- PrNiGe (#194): PET-OMat-S (machine-learned potential) (remark: doubtful: it relaxed to a cell whose proportions differ from the given one's by over 8%) C44 33.20 GPa, polycrystalline Poisson's ratio ν (Hill average) 0.356, polycrystalline longitudinal sound velocity 4.105 km s⁻¹, aggregate shear-wave velocity VS 1.938 km s⁻¹, θD^el 236.4 K
- AgCuIn2Bi4 (#156): PET-OMat-S (machine-learned potential) C44 6.59 GPa, polycrystalline Poisson's ratio ν (Hill average) 0.424, polycrystalline longitudinal sound velocity 2.443 km s⁻¹, aggregate shear-wave velocity VS 0.886 km s⁻¹, θD^el 98.03 K
- TaV6 (I4/mmm), on the lattice of TaNb6: PET-MAD-S 1.6 (machine-learned potential) C44 15.01 GPa, polycrystalline Poisson's ratio ν (Hill average) 0.363, polycrystalline longitudinal sound velocity 3.767 km s⁻¹, aggregate shear-wave velocity VS 1.746 km s⁻¹, θD^el 222.6 K
- Ti2CrAg (P4/mmm), on the lattice of Zr2CrAg: MACE-MPA-0 (machine-learned potential) (remark: doubtful: it relaxed to a cell whose proportions differ from the given one's by over 8%) C44 17.16 GPa, polycrystalline Poisson's ratio ν (Hill average) 0.266, polycrystalline longitudinal sound velocity 3.415 km s⁻¹, aggregate shear-wave velocity VS 1.928 km s⁻¹, θD^el 240.0 K
- Cr3W3Ge2 (R32): MACE-MPA-0 (machine-learned potential) C44 122.6 GPa, polycrystalline Poisson's ratio ν (Hill average) 0.310, polycrystalline longitudinal sound velocity 5.651 km s⁻¹, aggregate shear-wave velocity VS 2.967 km s⁻¹, θD^el 413.3 K
- Y5N (#166): SevenNet-l3i5 (machine-learned potential) C44 8.39 GPa, polycrystalline Poisson's ratio ν (Hill average) 0.373, polycrystalline longitudinal sound velocity 3.968 km s⁻¹, aggregate shear-wave velocity VS 1.783 km s⁻¹, θD^el 198.7 K
- GeRhF6 (#148): SevenNet-l3i5 (machine-learned potential) C44 51.35 GPa, polycrystalline Poisson's ratio ν (Hill average) 0.251, polycrystalline longitudinal sound velocity 4.438 km s⁻¹, aggregate shear-wave velocity VS 2.559 km s⁻¹, θD^el 362.8 K
- Ca2CdH6 (I4/mmm): SevenNet-l3i5 (machine-learned potential) (remark: doubtful: it relaxed to a cell whose proportions differ from the given one's by over 8%) C44 24.92 GPa, polycrystalline Poisson's ratio ν (Hill average) 0.285, polycrystalline longitudinal sound velocity 4.625 km s⁻¹, aggregate shear-wave velocity VS 2.535 km s⁻¹, θD^el 371.9 K
- FePtNi2 (#123): PET-OMat-S (machine-learned potential) C44 129.1 GPa, polycrystalline Poisson's ratio ν (Hill average) 0.257, polycrystalline longitudinal sound velocity 4.847 km s⁻¹, aggregate shear-wave velocity VS 2.774 km s⁻¹, θD^el 396.3 K
- TiP (#225): DFT (PBEsol) C44 55.97 GPa, polycrystalline Poisson's ratio ν (Hill average) 0.256, polycrystalline longitudinal sound velocity 7.761 km s⁻¹, aggregate shear-wave velocity VS 4.443 km s⁻¹, θD^el 596.2 K
- MnFe3 (#194): MEAM (force field) C44 39.58 GPa, polycrystalline Poisson's ratio ν (Hill average) 0.373, polycrystalline longitudinal sound velocity 5.314 km s⁻¹, aggregate shear-wave velocity VS 2.395 km s⁻¹, θD^el 352.3 K
- Ga7P4As3 (#160): MACE-MPA-0 (machine-learned potential) C44 35.80 GPa, polycrystalline Poisson's ratio ν (Hill average) 0.275, estimated Vickers hardness (empirical correlation) 6.014 GPa, polycrystalline longitudinal sound velocity 5.334 km s⁻¹, aggregate shear-wave velocity VS 2.973 km s⁻¹, θD^el 351.6 K
- Ga2Al2P3Sb (#160): DFT (PBEsol) C44 34.62 GPa, polycrystalline Poisson's ratio ν (Hill average) 0.272, estimated Vickers hardness (empirical correlation) 5.797 GPa, polycrystalline longitudinal sound velocity 5.679 km s⁻¹, aggregate shear-wave velocity VS 3.179 km s⁻¹, θD^el 374.3 K
- Nb2Co3Si Laves phase: DFT (PBEsol) C44 96.51 GPa, polycrystalline Poisson's ratio ν (Hill average) 0.285, polycrystalline longitudinal sound velocity 6.948 km s⁻¹, aggregate shear-wave velocity VS 3.808 km s⁻¹, θD^el 545.9 K
- ZrMo2O8 (#164): rev-vdW-DF2 (remark: doubtful: the cell is unstable against strain in DFT) C44 7.39 GPa, polycrystalline Poisson's ratio ν (Hill average) 0.377
- GaB2NP2 (#156), on the lattice of GaB2NAs2: SevenNet-0 (machine-learned potential) C44 32.88 GPa, polycrystalline Poisson's ratio ν (Hill average) 0.219, polycrystalline longitudinal sound velocity 5.606 km s⁻¹, aggregate shear-wave velocity VS 3.363 km s⁻¹, θD^el 462.8 K
- Cu (#225): DFT (r2SCAN) C44 90.00 GPa, polycrystalline Poisson's ratio ν (Hill average) 0.342, polycrystalline longitudinal sound velocity 5.080 km s⁻¹, aggregate shear-wave velocity VS 2.488 km s⁻¹, θD^el 368.8 K [experiment: C44 75.7 GPa (fcc), Poisson's ratio 0.35 (298 K), longitudinal speed of sound 5.01 km/s (298 K), transverse speed of sound 2.27 km/s (approximate), Debye temperature 315 K (fcc, 298 K)]
- GaAlO3 (#160): MACE-MPA-0 (machine-learned potential) C44 112.0 GPa, polycrystalline Poisson's ratio ν (Hill average) 0.293, polycrystalline longitudinal sound velocity 8.235 km s⁻¹, aggregate shear-wave velocity VS 4.459 km s⁻¹, θD^el 692.0 K
- V4CrMn (#123): PET-OMat-S (machine-learned potential) C44 38.97 GPa, polycrystalline Poisson's ratio ν (Hill average) 0.368, polycrystalline longitudinal sound velocity 6.423 km s⁻¹, aggregate shear-wave velocity VS 2.932 km s⁻¹, θD^el 423.7 K
- BaCdBiF (#129): SevenNet-l3i5 (machine-learned potential) C44 8.80 GPa, polycrystalline Poisson's ratio ν (Hill average) 0.400, polycrystalline longitudinal sound velocity 2.998 km s⁻¹, aggregate shear-wave velocity VS 1.224 km s⁻¹, θD^el 136.2 K
- In3GaAs3Bi (P4/mmm): PET-OMAD-S (machine-learned potential) C44 9.08 GPa, polycrystalline Poisson's ratio ν (Hill average) 0.344, polycrystalline longitudinal sound velocity 3.461 km s⁻¹, aggregate shear-wave velocity VS 1.688 km s⁻¹, θD^el 196.2 K
- Ru2CoAl2 (#139): PET-OMat-S (machine-learned potential) C44 118.9 GPa, polycrystalline Poisson's ratio ν (Hill average) 0.302, polycrystalline longitudinal sound velocity 5.988 km s⁻¹, aggregate shear-wave velocity VS 3.191 km s⁻¹, θD^el 446.1 K
- Sc5In4Tl (#123): PET-OMAD-S (machine-learned potential) C44 52.59 GPa, polycrystalline Poisson's ratio ν (Hill average) 0.279, polycrystalline longitudinal sound velocity 4.151 km s⁻¹, aggregate shear-wave velocity VS 2.299 km s⁻¹, θD^el 273.3 K
- Cd3Hg2S3Te2 (#119): PET-OMAD-S (machine-learned potential) C44 11.80 GPa, polycrystalline Poisson's ratio ν (Hill average) 0.390, polycrystalline longitudinal sound velocity 3.232 km s⁻¹, aggregate shear-wave velocity VS 1.374 km s⁻¹, θD^el 151.4 K
- MgZrCuRh (#111): MACE-MPA-0 (machine-learned potential) C44 45.82 GPa, polycrystalline Poisson's ratio ν (Hill average) 0.345, polycrystalline longitudinal sound velocity 4.600 km s⁻¹, aggregate shear-wave velocity VS 2.238 km s⁻¹, θD^el 292.6 K
- Cs2NbVS4 (#187): SevenNet-0 (machine-learned potential) C44 15.42 GPa, polycrystalline Poisson's ratio ν (Hill average) 0.322, polycrystalline longitudinal sound velocity 4.155 km s⁻¹, aggregate shear-wave velocity VS 2.128 km s⁻¹, θD^el 251.3 K
- Hf3Co2Ga3 (P-62m): PET-OMat-S (machine-learned potential) C44 93.99 GPa, polycrystalline Poisson's ratio ν (Hill average) 0.277, polycrystalline longitudinal sound velocity 4.512 km s⁻¹, aggregate shear-wave velocity VS 2.505 km s⁻¹, θD^el 326.3 K
- AcFeO6I (P312): SevenNet-0 (machine-learned potential) C44 43.57 GPa, polycrystalline Poisson's ratio ν (Hill average) 0.336, polycrystalline longitudinal sound velocity 5.061 km s⁻¹, aggregate shear-wave velocity VS 2.518 km s⁻¹, θD^el 338.6 K
- Au2AgSb (#123): PET-MAD-S 1.6 (machine-learned potential) C44 9.78 GPa, polycrystalline Poisson's ratio ν (Hill average) 0.466
- TaMnGa (#107): MACE-MPA-0 (machine-learned potential) (remark: doubtful: it relaxed to a cell whose proportions differ from the given one's by over 8%) C44 70.18 GPa, polycrystalline Poisson's ratio ν (Hill average) 0.342, polycrystalline longitudinal sound velocity 3.997 km s⁻¹, aggregate shear-wave velocity VS 1.957 km s⁻¹, θD^el 268.8 K
- KMoOsO6 (#149): PET-OMat-S (machine-learned potential) C44 12.08 GPa, polycrystalline Poisson's ratio ν (Hill average) 0.302, polycrystalline longitudinal sound velocity 4.018 km s⁻¹, aggregate shear-wave velocity VS 2.140 km s⁻¹, θD^el 281.9 K
- IrGe2 (#225): DFT (PBEsol) C44 28.47 GPa, polycrystalline Poisson's ratio ν (Hill average) 0.423, polycrystalline longitudinal sound velocity 4.219 km s⁻¹, aggregate shear-wave velocity VS 1.544 km s⁻¹, θD^el 202.4 K